* La₃Ir₂PtZn₃ [P-62m, #189]: DFT (r2SCAN) volume per atom 21 Å3/atom
* ordered Y₂MgSe₁.₅S₂.₅ [R3m, #160]: DFT (r2SCAN) volume per atom 26 Å3/atom
* HfRe [Pm-3m]: DFT (r2SCAN) volume per atom 17 Å3/atom
* NdRh₆InB₂ [Fm-3m, #225]: DFT (r2SCAN) volume per atom 15 Å3/atom
* CuAu₇ [Im-3m, #229]: DFT (r2SCAN) volume per atom 17 Å3/atom
* Gd₂HfTaN₄ [P2/m, #10]: DFT-PBE volume per atom 13 Å3/atom
* Ni₂TaSe₃ [P2₁/m, #11]: r²SCAN+rVV10 volume per atom 19 Å3/atom
* La₂O₂Se [Amm2, #38]: DFT-PBE volume per atom 22 Å3/atom [observed: La2O2Se (P-3m1): volume = 20.44 Å³/atom (diffraction)]
* Cu₂Al₃AsSe₄ [P-4m2, #115]: DFT (r2SCAN) volume per atom 22 Å3/atom
* ScNiPtGa₄ [P4/mmm, #123]: DFT (r2SCAN) volume per atom 15 Å3/atom
* V2Ni3 [Immm]: DFT (r2SCAN) volume per atom 11 Å3/atom
* kononovite (NaMg(SO₄)F): hybrid DFT (HSE06) volume per atom 12 Å3/atom